* monoclinic Sr$_{6}$Te$_{3}$S$_{2}$Se (C2, no. 5): PBEsol longitudinal sound velocity v$_{l}$ (polycrystalline) 4.066 km s⁻¹, transverse sound velocity v$_{t}$ of the polycrystalline aggregate 2.381 km s⁻¹, Debye temperature derived from elastic moduli 248.1 K
* tetragonal Ta$_{3}$Ti$_{2}$ (I4/mmm, no. 139): HISS theoretical energy band gap 0.0 eV
* orthorhombic Si$_{2}$CSn (Fmm2, no. 42), -3% biaxial strain in the (010) plane: BEEF-vdW (remark: without LO-TO splitting) top zone-centre optical mode 685 cm^-1
* orthorhombic InGaAlP$_{3}$ (Pmm2, no. 25): PBEsol+D3(BJ) (remark: doubtful: it includes the strain energy of another functional's geometry) formation energy per atom -0.3 eV atom⁻¹
* tetragonal VNb$_{2}$Rh$_{3}$ (P4/mmm, no. 123), on the lattice of TaNb2Rh3: LDA theoretical energy band gap 0.0 eV
* PdPt (R-3m): PBEsol softest optical mode frequency at q = 0 (negative if unstable) 59.24 cm^-1
* NbOCl2Br (C2/m): PET-OMAD-S+D3(BJ) (machine-learned potential) softest optical mode frequency at q = 0 (negative if unstable) -78.43 cm^-1
* orthorhombic TiAuAl (Immm, no. 71): PET-OMAD-S (machine-learned potential) (remark: without LO-TO splitting) top zone-centre optical mode 355 cm^-1
* B2NP (R3m), +1.5% biaxial strain in the (0001) plane: HISS average volume per atom 9 Å^3/atom
* trigonal Ga$_{3}$PSb$_{2}$ (P3m1, no. 156): r²SCAN lattice parameter a 4.183 Å, unit cell dimension c 10.26 Å, theoretical density 5.168 g cm⁻³, mean distance to the closest neighbouring atom 2.504 Å, shortest P–neighbor distance in the first coordination shell 2.361 Å, longest P–neighbour distance in the first coordination sphere 2.510 Å
* cubic MgCdIn (F$\bar{4}$3m, no. 216): r²SCAN lattice parameter a 6.691 Å, theoretical density 5.577 g cm⁻³, mean distance to the closest neighbouring atom 2.897 Å, average nearest-neighbor distance around Cd (CN = 8) 2.897 Å
* orthorhombic Pb$_{3}$GeSn$_{2}$S$_{2}$Se$_{4}$ (Amm2, no. 38): SevenNet-0 (machine-learned potential) (remark: doubtful: the cell and its end members may not have kept one structure) ΔE$_{mix}$ vs. I4mm Pb$_{2}$SnSSe$_{2}$ and I4mm Ge$_{2}$SnSSe$_{2}$ -4.819 meV atom⁻¹
* tetragonal Au$_{4}$Zn$_{2}$Al (I4/mmm, no. 139): HSE06 average DOS within approximately ±0.2 eV of the Fermi level 0.261 states/eV per atom
* trigonal NbVW (P$\bar{3}$m1, no. 164), +3.6% shear strain between [0001] and [1-100]: SevenNet-0 (machine-learned potential) (remark: without LO-TO splitting) top zone-centre optical mode 216 cm^-1
* trigonal Al$_{2}$NP (P3m1, no. 156), at 3 GPa: HSE06 average volume per atom 15 Å^3/atom
* hexagonal WSeS (tungsten sulfide selenide) (P$\bar{6}$m2, no. 187), 2 + 2 superlattice: HSE06+D3(BJ) theoretical energy band gap 1.1 eV; vs expt.: WSeS (P3m1): optical gap 1.84 eV (film, 1 layer, photoluminescence band centre)
* orthorhombic InAl$_{2}$B$_{2}$N$_{5}$ (Imm2, no. 44): PBEsol (remark: without LO-TO splitting) top zone-centre optical mode 933 cm^-1
* Ag2HfAs2 (P-3m1): r²SCAN average DOS within approximately ±0.2 eV of the Fermi level 0.083 states/eV per atom
* tetragonal ZrW$_{2}$Mo$_{5}$ (I4/mmm, no. 139): PET-OMat-S (machine-learned potential) softest optical mode frequency at q = 0 (negative if unstable) 119.7 cm^-1
* rhombohedral Sn$_{2}$BiSbTe$_{5}$ (R3m, no. 160): LDA theoretical energy band gap 0.0 eV
* orthorhombic BaSrMgAs$_{2}$ (Cmc2$_{1}$, no. 36), at 0.5 GPa: SG4 average volume per atom 29 Å^3/atom
* tetragonal AgAuZnCl$_{4}$ (I$\bar{4}$, no. 82): r²SCAN formation energy per atom -0.7 eV atom⁻¹
* tetragonal MgNi$_{2}$B$_{2}$ (I4/mmm, no. 139): MACE-MPA-0 (machine-learned potential) (remark: without LO-TO splitting) top zone-centre optical mode 586 cm^-1
* tetragonal VTa$_{2}$W$_{3}$ (P4/mmm, no. 123): AM05 average DOS within approximately ±0.2 eV of the Fermi level 0.802 states/eV per atom
* CoSnSi (F-43m): PBEsol compression modulus 131 GPa
* tetragonal ordered TiNiCuIn$_{0.5}$Al$_{0.5}$ (P$\bar{4}$m2, no. 115): BEEF-vdW average DOS within approximately ±0.2 eV of the Fermi level 0.550 states/eV per atom
* MgLaY (I4mm): HSE12 average DOS within approximately ±0.4 eV of the Fermi level 0.912 states/eV per atom
* Si2N2O (Cmc21), +1.6% biaxial strain in the (100) plane: G0W0+BSE n at 589 nm including e–h interaction 1.851; vs expt.: unstrained Si2N2O (Cmc21): refractive index 1.855 (at 589 nm, middle principal value)
* tetragonal TiPtNiZn (I$\bar{4}$m2, no. 119), -2.25% uniaxial strain along [100], other dimensions held: MGGAC (remark: doubtful: the average over energy may be far from the value at the Fermi level itself, and can even change the other way) average DOS within approximately ±0.2 eV of the Fermi level 0.486 states/eV per atom
* CuAuMg6Zn4 (Imm2): LAK average DOS within approximately ±0.4 eV of the Fermi level 0.231 states/eV per atom
* orthorhombic Pt$_{2}$Ni$_{2}$CuRu$_{3}$ (Fmmm, no. 69), +1% biaxial strain in the (001) plane: r²SCAN softest optical mode frequency at q = 0 (negative if unstable) 62.24 cm^-1
* triclinic BaAu$_{2}$SiTe$_{3}$Se (P1, no. 1): r²SCAN hole eff. mass (directional harmonic avg.) 0.468 m_0